{"formula": "α-VSO5", "xc": "r2SCAN", "cell parameter a [Å]": 6.258, "lattice parameter c [Å]": 3.992, "experiment": "a = 6.261, c = 4.101 Å (diffraction)"}
{"formula": "antifluorite dilithium selenide", "sg": "Fm-3m, no. 225", "xc": "PBE", "cell parameter a [Å]": 6.005, "mass density [g/cc]": 2.848, "mean nearest-neighbor separation [Å]": 2.600, "mean interatomic distance between selenium and its 8 nearest neighbouring atoms [Å]": 2.600, "experiment": "a = 6.002 Å (antifluorite), density 2.91 g/cm³"}
{"formula": "Ba3K3Rb2", "sg": "Pmma, no. 51", "case": "neutral Ba_{K} (next to 3 Ba, 7 K and 4 Rb), 32 atoms/cell", "xc": "PBEsol", "average outward displacement of the defect's nearest neighbors [Å]": -0.009, "maximum host-atom displacement Δr_max [Å]": 0.672}
{"formula": "Zr3HfO8", "sg": "Pmm2, no. 25", "case": "neutral F_{i}, 24 atoms/cell", "xc": "PBEsol", "net magnetic moment of the simulation cell (spin only) [μ_B]": 0.997, "largest on-site spin moment [μ_B]": 0.088}